Calculated properties

crystal & symmetry & system & method & remark & result & measured \\
\hline
cubic SrCaCd₂ & Fm-3m & cell parameters taken from SrCaAg₂ & optPBE-vdW & - & density of states within about 0.2 eV of the Fermi level 0.676 states/eV per atom; mean Fermi velocity 5.700 10⁵ m/s & - \\
tetragonal calcium chloride & P4₂/mnm & - & B3PW91 & - & calculated band gap 7.3 eV & CaCl2 (Pnnm): band gap = 10.5 eV (single crystal, XPS and quantum yield) \\
cubic MnRh₂Al & Fm-3m & - & r²SCAN & without LO-TO splitting & highest zone-center phonon 298 cm⁻¹ & - \\
trigonal Ag₂GaAl₂ & P-3m1 & - & r2SCAN+D3(BJ) & - & density of states within about 0.2 eV of the Fermi level 0.325 states/eV per atom & - \\
hexagonal Ru₂Co & P6₃/mmc & cell parameters taken from Fe₂Co & PBEsol & - & magnetic moment 0.2 μB per atom & - \\
trigonal SnSi₅C₆ & P3m1 & - & PBEsol & - & calculated smallest direct gap 2.369 eV & - \\
Ru2Co2Ni & P2/m & - & HSEsol & doubtful: the cell isn't fully relaxed & magnetic moment 1.3 μB per atom & - \\
RbLiGa2S4 & I-4 & +3% biaxial strain in the (100) plane & DD-RSH-CAM & - & calculated smallest direct gap 4.175 eV & - \\
rhombohedral Mg₂TiGeO₆ & R3 & - & PBEsol & - & electron effective mass 1.36 electron masses & - \\
tetragonal PbMg₄SeTe₄ & I4/mmm & P = 6 GPa & r²SCAN & without LO-TO splitting & highest zone-center phonon 253 cm⁻¹ & - \\
orthorhombic barium zincate & Cmcm & biaxially strained by +3% in the (010) plane & PBEsol & - & lowest optical phonon at the zone centre (negative if imaginary) 64.35 cm⁻¹; mean lattice thermal conductivity at 300 K 2.983 W/(m K); mean lattice thermal conductivity at 300 K with a single isotope of each element 2.994 W/(m K) & - \\
trigonal AgTlGeBr₆ & P312 & - & SevenNet-l3i5 (machine-learned potential) & - & shear modulus (Hill average) 3.14 GPa; Young's modulus (Hill average) 8.74 GPa; elastic constant C11 25.23 GPa; elastic constant C12 16.23 GPa; elastic constant C13 8.62 GPa; elastic constant C33 13.92 GPa & - \\
cubic HfTaF₆ & Fm-3m & - & RPA@r2SCAN & doubtful: a missing or small moment may come from starting with too little spin, or none & formation energy -2.8 eV per atom & - \\
monoclinic SiSSe & C2/m & P = 4 GPa & RS-DDH & - & calculated smallest direct gap 3.777 eV & - \\
rhombohedral Pt₃S₄O₂ & R3 & - & rVV10 & - & volume 17 Å³ per atom & - \\
gamma-InSe & R3m & +3% uniaxial strain along [1-100], other dimensions held & HSE06+D3(BJ) & - & calculated band gap 0.9 eV & unstrained InSe (γ, R3m): band gap = 1.25 eV (single crystal, 298 K, PL peak energy, exfoliated multilayer flake about 20 nm thick, photoluminescence) \\
orthorhombic Ga₃SbNAs₃ & Pmm2 & cell parameters taken from Ga₃AlNAs₃ & PET-OMat-S (machine-learned potential) & without LO-TO splitting & highest zone-center phonon 398 cm⁻¹ & - \\
orthorhombic WMoPt₂Al₄ & Pmmm & - & PET-OMAD-S (machine-learned potential) & - & volume 15 Å³ per atom & - \\
monoclinic N₂SeS₂O₂ & C2/c & P = 1.5 GPa & r2SCAN+D3(BJ) & without LO-TO splitting & highest zone-center phonon 1212 cm⁻¹ & - \\
rhombohedral Mg₂In₃GaO₈ & R-3m & cell parameters taken from Cd₂In₃GaO₈ & HSE06 & - & calculated band gap 3.1 eV & - \\
rhombohedral AlGa₄As₅ & R3m & - & AK13 & - & calculated band gap 1.5 eV & Al0.2Ga0.8As (alloy, F-43m): band gap = 1.76 eV (film, low temperature, -400 mV bias, photocurrent onset) \\
orthorhombic Sn₂GeSi & Pmm2 & P = 2 GPa & PBEsol & - & density of states within about 0.2 eV of the Fermi level 0.062 states/eV per atom & - \\
rhombohedral Ta₃Mo₃Sb₂ & R32 & - & PBEsol & - & formation energy -0.1 eV per atom & - \\
CaScCu2Sn2 & P-3m1 & - & HSE06 & without LO-TO splitting & highest zone-center phonon 225 cm⁻¹ & - \\
rhombohedral B₂PN & R3m & - & TASK & - & hole mass (harmonic mean over directions) 0.261 m_e & - \\
orthorhombic Mo₂B₃ & Imm2 & - & MS2 & - & formation energy -0.3 eV per atom & - \\
tetragonal LaMg₂Ag₄ & I4/mmm & - & LDA & doubtful & density of states within about 0.2 eV of the Fermi level 0.529 states/eV per atom & - \\
Sr4SiGeO8 & F222 & - & B3LYP & - & lowest optical phonon at the zone centre (negative if imaginary) 74.79 cm⁻¹ & - \\
VTi3 & Fm-3m & - & vdW-DF2 & doubtful & density of states within about 0.2 eV of the Fermi level 1.925 states/eV per atom; mean Fermi velocity 2.439 10⁵ m/s; spin polarisation near the Fermi level -16.93 %; largest spin moment on one atom 1.231 μB & - \\
SrSnHgO2Br2 & Cm & - & PBEsol & without LO-TO splitting & highest zone-center phonon 539 cm⁻¹ & - \\
Pt2Si & Fm-3m & - & PET-OMAD-S (machine-learned potential) & - & shear modulus (Hill average) 40.86 GPa; Young's modulus (Hill average) 115.5 GPa; elastic constant C11 257.0 GPa; elastic constant C12 204.3 GPa; elastic constant C44 54.84 GPa; Poisson's ratio (Hill average) 0.413 & - \\
Sr3V2O8 & R-3m & -3.6% biaxial strain in the (0001) plane, other dimensions held & HSE06 & - & calculated band gap 5.3 eV & unstrained Sr3V2O8 (R-3m): band gap = 3.75 eV (powder, UV-vis diffuse reflectance) \\